- CuTaS3 (space group Pnma, #62), +2% (001) biaxial strain: r²SCAN0 calculated electronic band gap 2.1 eV; vs experimental value: unstrained CuTaS3 (Pnma): band gap 1.24 eV (photoluminescence)
- MgZnO2 (space group P3m1), P3m1 order with 25% unlike pairs: HSE06@PBE calculated electronic band gap 3.1 eV; vs experimental value: MgZnO2 (alloy, P63mc): band gap 4.5 eV (film)
- EuCd2P2 (space group P-3m1), at 6 GPa: DFT (PBEsol) calculated electronic band gap 0.0 eV; vs experimental value: EuCd2P2 (P-3m1) at ambient pressure: band gap 1.23 eV (4 K, infrared transmission edge)
- ordered Na0.5Li0.5S (space group P-6m2, #187): HSE06@PBE calculated electronic band gap 2.2 eV
- PdNiGeSi (space group Pmn21), +0.5% biaxial strain in the (100) plane: r2SCAN meta-GGA calculated electronic band gap 0.0 eV
- NaGaSSe (space group P-6m2): r²SCAN+D4 calculated electronic band gap 0.0 eV
- 211 MAX phase Zr2AlC, uniaxial strain ε = -0.5% along [0001]: DFT (PBEsol) calculated electronic band gap 0.0 eV
- CaSc2Sn2 (space group P4mm, #99): DFT (PBEsol) (remark: doubtful: the gap is so narrow that the bands may be crossed or inverted) calculated electronic band gap 0.1 eV